{"compound": "PbPa2ZrO8", "space_group": "I-4", "method": "r²SCAN", "density [g/cm³]": 9.11, "energy above competing phases [meV/atom]": 71, "cohesive energy [eV/atom]": 7.02}
{"compound": "KSbCl4", "space_group": "P2/c, #13", "method": "r2SCAN+rVV10", "formation energy [eV per atom]": -1.50}
{"compound": "Li4(BH4)Cl3", "space_group": "P63cm, #185", "method": "r²SCAN", "largest longitudinal piezoelectric stress coefficient [C/m²]": 0.31, "hydrostatic piezoelectric coefficient [pC/N]": 1.2, "largest coupling of a longitudinal thickness vibration [%]": 4.9, "least principal strain coefficient in a field along the polar axis [pC/N]": -7.3, "largest coupling of a shear thickness vibration [%]": 8.7, "largest transverse coefficient e31,f of a clamped film [C/m²]": 0.32}
{"compound": "CaMg7B2", "space_group": "P3m1, #156", "system": "wavelength: 633, thickness: 10", "method": "PBEsol, for the best-conducting or the mean polarisation", "energy of the lowest plasmon for the best-conducting or the mean polarisation [eV]": 7.09}
{"compound": "KNa2B3O6", "space_group": "C2/c, #15", "method": "HSE", "calculated least direct gap [eV]": 5.96}
{"compound": "PtSi2", "space_group": "Fm-3m", "method": "r²SCAN", "density [g/cm³]": 8.71, "cohesive energy [eV/atom]": 5.43, "states at Fermi level [per eV per atom]": 0.246}
{"compound": "KBaP", "space_group": "F-43m", "method": "HSE", "calculated least direct gap [eV]": 2.00}
{"compound": "Mg2SbN", "space_group": "P63/mmc, #194", "method": "r2SCAN+rVV10, for the best-conducting or the mean polarisation", "remark": "above a zero of ε1 at 3.35 eV that is too damped to count", "energy of the lowest plasmon for the best-conducting or the mean polarisation [eV]": 16.80}
{"compound": "ReOs2Sn3As4", "space_group": "I4/mmm, #139", "system": "element: Sn", "method": "a learned potential, harmonic, on a structure that the potential relaxed and DFT didn't", "lowest optical phonon at Γ (negative if imaginary) by a learned potential [cm⁻¹]": 77, "highest phonon at Γ without the LO shift by a learned potential [cm⁻¹]": 272, "lowest phonon among the waves that double the cell (negative if imaginary) by a learned potential [cm⁻¹]": 66, "most imaginary phonon (negative, or 0 if there is none) by a learned potential [cm⁻¹]": 0, "top of the phonon spectrum by a learned potential [cm⁻¹]": 275, "mean phonon frequency by a learned potential [cm⁻¹]": 170}
{"compound": "YNiGe2", "space_group": "Immm, #71", "method": "r2SCAN, from the Fermi surface", "mean plasma frequency [eV]": 3.90}
{"compound": "ilmenite NaBiO3", "space_group": "R-3", "method": "r2SCAN, of the electrons alone, at long wavelengths", "refractive index": 2.003, "birefringence": 0.367}
{"compound": "NaSr2SbO", "space_group": "P4/mmm, #123", "method": "a fit to the RPA's screening (on r2SCAN's bands)", "inverse range of the screening [Å⁻¹]": 1.17}
{"compound": "YAgTe2", "space_group": "P-421m, #113", "method": "r2SCAN+rVV10", "volume [Å³ per atom]": 29.3}
{"compound": "MoTcRh2", "space_group": "P-6m2", "method": "r²SCAN", "formation energy [eV per atom]": -0.11}
{"compound": "Li3WO3N", "space_group": "Pc, #7", "method": "r²SCAN", "net magnetic moment [μB per atom]": 0.00}
{"compound": "Rb2CdIn4As", "space_group": "P4/nmm, #129", "method": "GGA-PBEsol", "volume [Å³ per atom]": 30.1}
{"compound": "CuC4N3", "space_group": "Ima2, #46", "method": "r2SCAN+D4", "remark": "without LO-TO splitting", "highest zone-center phonon frequency [cm⁻¹]": 2295}
{"compound": "PoTe2O6", "space_group": "P21/c, #14", "method": "r2SCAN+D4", "remark": "without LO-TO splitting", "highest zone-center phonon frequency [cm⁻¹]": 746}
{"compound": "Tm2Cd2Zn15", "space_group": "R-3m", "method": "r²SCAN", "bulk modulus [GPa]": 93}
{"compound": "InSnCl3", "space_group": "Cmcm", "method": "r2SCAN+rVV10", "density [g/cm³]": 3.91, "energy above competing phases [meV/atom]": 75, "cohesive energy [eV/atom]": 3.10}
{"compound": "silicane (SiH)", "method": "r²SCAN", "volume [Å³ per atom]": 17.4, "measured": "volume = 17.15 Å³/atom (diffraction)"}
{"compound": "α-UO3", "space_group": "P-3m1", "method": "r2SCAN+D4", "formation energy [eV per atom]": -3.20, "measured": "UO3 (orthorhombic): formation enthalpy = -1223.8 kJ/mol (298 K)"}
{"compound": "HfI", "space_group": "P4/nmm, #129", "method": "r2SCAN, from the optical spectrum", "plasma energy of the free electrons [eV]": 3.39}
{"compound": "C1b MnPtSb", "method": "GGA-PBE", "formation energy [eV per atom]": -0.33}